DFT results

Within MACE-MPA-0 (machine-learned potential), LiCuO (Cmme) is found to have a cell volume per atom of 13.0 Å3/atom. When LiCuO (I4/mmm) is measured, the volume is 11.50 Å³/atom (diffraction). Within GFN1-xTB (tight binding), Ga3Al2P4As (Cm) (+1% uniaxial deformation along [001]) is found to have a cell volume per atom of 22.3 Å3/atom. Ta2Nb2AsP3 (Pmm2) (+1.2% uniaxial deformation along [100]) was studied in PET-OMat-S (machine-learned potential), where its cell volume per atom equals 16.5 Å3/atom. HfMo (Pm-3m) was studied in DFT (r2SCAN), where its cell volume per atom equals 18.1 Å3/atom. M'-type YTaO4 (under biaxial strain of +2% in the (100) plane) was studied in DFT (PBEsol), where its cell volume per atom equals 12.4 Å3/atom. When unstrained YTaO4 (P2/c) is measured, the volume is 12.22 Å³/atom (diffraction). Within rSCAN, LiCoO2 (P4/mmm) is found to have a cell volume per atom of 8.1 Å3/atom. In experiments on LiCoO2 (R-3m), the volume is 8.06 Å³/atom (diffraction). Hf4Ta3 (Imm2) (at p = 6 GPa) was studied in AM05, where its cell volume per atom equals 19.0 Å3/atom. Ga2Al2N3Sb (Pm) (under biaxial strain of -0.75% in the (001) plane) was studied in DFT (r2SCAN), where its cell volume per atom equals 14.7 Å3/atom. TaNbO5 (P2/m) (-0.75% uniaxial deformation along [010]) was studied in DFT (PBEsol), where its cell volume per atom equals 17.1 Å3/atom. Within MACE-MPA-0 (machine-learned potential), Fe3Co2Pd (Cmmm) (remark: doubtful: it relaxed to a cell whose proportions differ from the given one's by over 8%) is found to have a cell volume per atom of 12.5 Å3/atom. MoSi (Cmmm) was studied in DFT (PBEsol), where its cell volume per atom equals 14.2 Å3/atom. Within PET-OMAD-S (machine-learned potential), WNiSi (Amm2) (at 6 GPa) is found to have a cell volume per atom of 11.9 Å3/atom. wurtzite InP (P63mc) was studied in GFN1-xTB (tight binding), where its cell volume per atom equals 26.7 Å3/atom. When InP (F-43m) is measured, the volume is 25.27 Å³/atom (diffraction). Zr2CN (R-3m) (under biaxial strain of -0.5% in the (0001) plane) was studied in RPBE, where its cell volume per atom equals 12.7 Å3/atom. rock-salt NaBr (Fm-3m) was studied in MACE-MPA-0 (machine-learned potential), where its cell volume per atom equals 27.6 Å3/atom. Experiment gives it a volume of 26.65 Å³/atom (305 K, diffraction). Within MACE-MPA-0 (machine-learned potential), Na2LiOs2O6 (R-3) (remark: doubtful: it relaxed to a cell whose proportions differ from the given one's by over 8%) is found to have a cell volume per atom of 11.9 Å3/atom.